Computed values

Task: estimate the DFT-LDA result for Ga2PSb [Cm].
Answer: volume 23.6 Å³ per atom

Q: What does DFT-LDA give for B3N2P [I-4m2, No. 119] (pressurized to 6 GPa)?
A: The volume is 7.3 Å³ per atom.

Task: estimate the PBEsol+DMFT result for LiNbO3-type MgTiO3 (under uniaxial strain of -1.5% in the [0001] direction).
Answer: largest lasting moment of a d shell in the paramagnet 0.000 μB and largest instantaneous moment of a d shell 1.168 μB

Q: What does TM give for LiNbO3-type MgSnO3?
A: The volume is 11.2 Å³ per atom.

Q: What does M06-SX give for Heusler HfPd2Al [Fm-3m, No. 225]?
A: The computed band gap is 0.00 eV.
Measurements on it find a band gap of 0 eV (L2_1, a metal, no gap).

Task: estimate the PET-MAD-S 1.6 (machine-learned potential) result for Mg3CdS3Se [Cm].
Answer: energy of formation -1.42 eV per atom

Task: estimate the GGA-PBEsol result for Tl2VF6 [Fm-3m, No. 225] (uniaxial [111] strain of +1.6%, laterally clamped).
Answer: net moment 0.11 μB per atom

Q: What does r²SCAN give for ZnHfN2 [I-42d, No. 122]?
A: The volume is 13.4 Å³ per atom.

Q: What does DFT-LDA give for Pb2GeSi5 [P3m1]?
A: The computed band gap is 0.00 eV.

Task: estimate the r²SCAN result for K2NiF4-type Rb2MgF4 [I4/mmm, No. 139].
Answer: volume 16.2 Å³ per atom

Task: estimate the PET-OMAD-S (machine-learned potential) result for Sr2Ca2Zn2P2BiSb [Cm, No. 8].
Answer: shear modulus (Hill average) 25.25 GPa, Young's modulus (Hill average) 62.92 GPa, Poisson's ratio (Hill average) 0.246, longitudinal speed of sound in a polycrystal 3.872 km/s, transverse speed of sound in a polycrystal 2.248 km/s and elastic Debye temperature 251.1 K

Task: estimate the HSE result for CaRhPtO6 [P312] (remark: without LO-TO splitting).
Answer: top optical phonon 675 cm⁻¹

Task: estimate the HSE result for Sc2ZnPd [Fm-3m, No. 225].
Answer: density of states within about 0.2 eV of the Fermi level 0.500 states/eV per atom and mean Fermi velocity 6.682 10⁵ m/s

Task: estimate the GGA-PBEsol result for TaAl [P-6m2, No. 187].
Answer: resistivity at 300 K 14.2 μΩ cm
Measurements on TaAl (phase not stated) find a resistivity of 27 μΩ cm.

Task: estimate the PBEsol+D3(BJ) result for CaMg3H4N4 [P2, No. 3].
Answer: computed band gap 2.18 eV

Task: estimate the PET-OMat-S (machine-learned potential) result for Rb2HgGeSe4 [I-42m, No. 121] (remark: without LO-TO splitting).
Answer: top optical phonon 254 cm⁻¹

Q: What does rVV10 give for Ta2MoVS8 [Pmm2] (remark: without LO-TO splitting)?
A: The top optical phonon is 389 cm⁻¹.

Task: estimate the GGA-PBEsol result for Ti2Ta2N3 [I4/mmm, No. 139].
Answer: energy of formation -1.47 eV per atom

Q: What does GGA-PBEsol give for FeRuCuAl3 [I4/mmm]?
A: The density of states within about 0.4 eV of the Fermi level is 0.702 states/eV per atom, the shear modulus (Hill average) is 96.75 GPa, the Young's modulus (Hill average) is 245.1 GPa, the highest zone-centre vibration of the computed cell is 377.7 cm⁻¹, the energy of mixing from Fe2CuAl3 and Ru2CuAl3 in the P4/mmm structure is 17.62 meV/atom and the Poisson's ratio (Hill average) is 0.266.

Q: What does DFT-LDA give for Cu2CrS4 [P-42m, No. 111]?
A: The volume is 18.5 Å³ per atom.

Q: What does r²SCAN give for SnSi7 [P3m1, No. 156] (under uniaxial strain of -2.4% in the [1-100] direction)?
A: The density of states within about 0.2 eV of the Fermi level is 0.061 states/eV per atom, the energy relative to the unstrained cell is 5.256 meV/atom and the uniaxial stress, positive in tension is -3.228 GPa.

Q: What does DFT-LDA give for TiRuRh2 [P4/mmm]?
A: The energy of formation is -0.50 eV per atom.

Task: estimate the HSE result for chalcopyrite MgSiP2 [I-42d, No. 122].
Answer: computed band gap 2.03 eV
In the lab, it shows a band gap of 2.34 eV (chalcopyrite, UV-vis-NIR transmittance).

Task: estimate the GGA-PBEsol result for Ti3Zn2Ga [P-3m1].
Answer: lowest optical phonon at the zone centre (negative if imaginary) 103.4 cm⁻¹

Q: What does r²SCAN+D3(BJ) give for YTeBr [Pmmn] (-1% biaxial strain in the (001) plane)?
A: The lowest optical phonon at the zone centre (negative if imaginary) is 48.47 cm⁻¹.

Q: What does optB88-vdW give for La2Rh [R-3m, No. 166] (-1.6% equibiaxial strain in (0001))?
A: The density of states within about 0.2 eV of the Fermi level is 1.071 states/eV per atom, the mean Fermi velocity is 3.484 10⁵ m/s, the energy relative to the unstrained cell is 1.859 meV/atom and the mean in-plane stress, positive in tension is -0.666 GPa.

Q: What does GGA-PBEsol give for Ca4PCl5 [C2/m, No. 12] (under uniaxial strain of +2% in the [100] direction)?
A: The volume is 27.1 Å³ per atom.

Task: estimate the GGA-PBEsol result for Hf2NbRu2Cu [P4mm].
Answer: computed band gap 0.00 eV

Q: What does vdW-DF2 give for B2 TiRu [Pm-3m] (+2.25% shear strain between [001] and [110])?
A: The density of states within about 0.2 eV of the Fermi level is 0.300 states/eV per atom, the mean Fermi velocity is 6.430 10⁵ m/s, the energy relative to the unstrained cell is 1.715 meV/atom and the shear stress is 1.591 GPa.

Task: estimate the PET-MAD-S 1.6 (machine-learned potential) result for thortveitite-type Y2Si2O7.
Answer: mean lattice thermal conductivity at 300 K 9.545 W/(m K) and mean lattice thermal conductivity at 300 K with a single isotope of each element 9.557 W/(m K)
When it is measured, the thermal conductivity is 5.4 W/(m K) (295 K).

Q: What does HSE give for Cs5AgCl4 [I4/mmm] (-0.8% uniaxial strain along [001])?
A: The computed band gap is 1.90 eV.

Q: What does HSE give for Au2In2Sb [P-3m1] (-4.5% uniaxial strain along [11-20])?
A: The computed band gap is 0.00 eV.